Simulation summary

* CaNi3ZnAl (P2/m): BEEF-vdW DOS within ~0.2 eV of E$_{F}$ 0.562 states/eV per atom
* GaAl$_{3}$N$_{2}$Sb$_{2}$ (Cmm2): MACE-MPA-0 (machine-learned potential) (remark: without LO-TO splitting) ω$_{max}$(Γ) 657 1/cm
* indium monoantimonide, -1% [110] uniaxial strain: HISS volume 34.2 Å³ per atom; vs experiment: unstrained InSb (F-43m): volume = 34.12 Å³/atom (diffraction)
* NbWO$_{4}$ (Pm): PET-OMat-S (machine-learned potential) (remark: doubtful: it includes the strain energy of another functional's geometry) enthalpy of mixing ΔH$_{mix}$ from the R3m end members NbO$_{2}$ and WO$_{2}$ -44.95 meV/atom
* Cs$_{3}$K$_{2}$AuSb$_{2}$ (R$\bar{3}$m): r²SCAN+D3(BJ) static ε$_{r}$ 11.4
* Sr$_{2}$EuAl (P4mm): HSE06 net magnetic moment μ 1.79 Bohr magnetons per atom
* monoclinic aluminum orthoniobate: MACE-MPA-0 (machine-learned potential) formation energy from the elements -2.95 eV atom⁻¹
* MgYAlSn$_{2}$ (P3m1): r2SCAN calculated density 4.789 g cm⁻³, avg. NN distance r$_{NN}$ 2.858 Å, cell parameter a 4.549 Å, unit cell dimension c 7.306 Å, mean distance between the tin site and the 7 closest atoms 2.958 Å
* InAl$_{4}$P$_{3}$As$_{2}$ (Imm2): HSE06 formation energy from the elements -0.61 eV atom⁻¹
* YAuIn (P$\bar{6}$2m), cell parameters taken from YPdIn: OFR2 (remark: doubtful) DOS within ~0.2 eV of E$_{F}$ 0.309 states/eV per atom
* LiBa2RuO6 (Fm-3m): vdW-DF-C09 (remark: doubtful: it includes the strain energy of another functional's geometry) formation energy from the elements -2.29 eV atom⁻¹
* NbTiSi$_{4}$ (C2/m): LDA DOS within ~0.2 eV of E$_{F}$ 0.499 states/eV per atom
* rock-salt scandium monosulphide, -1.5% [001] uniaxial strain: PET-MAD-S 1.6 (machine-learned potential) strain energy per atom 3.077 meV/atom, uniaxial tensile stress (negative in compression) -3.812 GPa
* L12 PtCo$_{3}$: optB86b-vdW+SOC DOS within ~0.2 eV of E$_{F}$ 1.250 states/eV per atom, largest local magnetic moment (spin contribution) 1.735 Bohr magnetons, magnitude of the largest atomic orbital magnetic moment 0.085 Bohr magnetons
* TiPtGe (P63mc): PET-OMAD-S (machine-learned potential) elastic stiffness c44 52.80 GPa, Hill-averaged Poisson ratio 0.354, longitudinal acoustic velocity (polycrystalline average) 4.393 km s⁻¹, S-wave velocity of the polycrystalline material 2.087 km s⁻¹, Θ$_{D}$ (elastic) 278.1 K
* Cu$_{3}$SbS$_{4}$ (P$\bar{4}$3m), -1.2% [111] uniaxial strain: r2SCAN cell parameter a 5.365 Å, calculated density 4.740 g cm⁻³, avg. NN distance r$_{NN}$ 2.302 Å, minimum first-shell coordination distance d$_{min}$ of Cu 2.281 Å, maximum first-shell bond length around copper 2.286 Å, average lateral strain 0.363 %; vs experiment: unstrained Cu3SbS4 (famatinite, I-42m): density = 4.635 g/cm³ (300 K)